Computed values

compound; space group; case; theory; remark; highest zone-center phonon frequency [cm⁻¹]; observed
F7InLaLu; Amm2, No. 38; -; r2SCAN; without LO-TO splitting; 499; -
Te; R-3; at 1.5 GPa; WC; without LO-TO splitting; 129; Te (P3221) at ambient pressure: highest zone-centre phonon = 141 cm⁻¹ (Raman at room temperature)
C40 Si2V; P6222, No. 180; +0.75% shear strain between [11-20] and [1-100]; PBEsol; without LO-TO splitting; 427; -
Sb2TeY3; P-3m1, No. 164; -; PET-OMat-S (machine-learned potential); without LO-TO splitting; 172; -
Se2Ti; Pbcn, No. 60; -2.4% biaxial strain in the (001) plane, other dimensions held; PET-OMAD-S (machine-learned potential); without LO-TO splitting; 324; -
BaZn2GaSi; I4mm; -; PET-OMat-S (machine-learned potential); without LO-TO splitting; 244; -
CoMn; R-3m, No. 166; -; PBEsol; without LO-TO splitting; 284; -
Ti2InC; P63/mmc; -1.5% uniaxial strain along [0001]; PBEsol; without LO-TO splitting; 651; -